Task: estimate the PBEsol result for Mg₂PdAl (space group P6₃/mmc).
Answer: V/N 17.8 Å3/atom

Task: estimate the r2SCAN+rVV10 result for Tl₄InI₅ (space group Immm).
Answer: V/N 41.8 Å3/atom

Task: estimate the r2SCAN result for CsAsF₄ (space group C2).
Answer: V/N 21.0 Å3/atom
Experiment gives CsAsF4 (P21) a volume of 21.10 Å³/atom (diffraction).

Q: What does PBEsol give for HfV₃ (space group Fm3̄m)?
A: The V/N is 14.9 Å3/atom.

Q: What does PBEsol give for Sn2Cd6TeSSe6 (space group Amm2)?
A: The V/N is 23.5 Å3/atom.

Q: What does r2SCAN give for Pb10TeSSe8 (space group P-1)?
A: The V/N is 29.7 Å3/atom.

Task: estimate the vdW-DF2 result for HfSi₂ (space group P2₁/m).
Answer: V/N 17.6 Å3/atom
In the lab, HfSi2 (Cmcm) shows a volume of 16.23 Å³/atom (diffraction).

Task: estimate the PBEsol result for TiTaCo₂Al₄ (space group Pmm2).
Answer: V/N 13.9 Å3/atom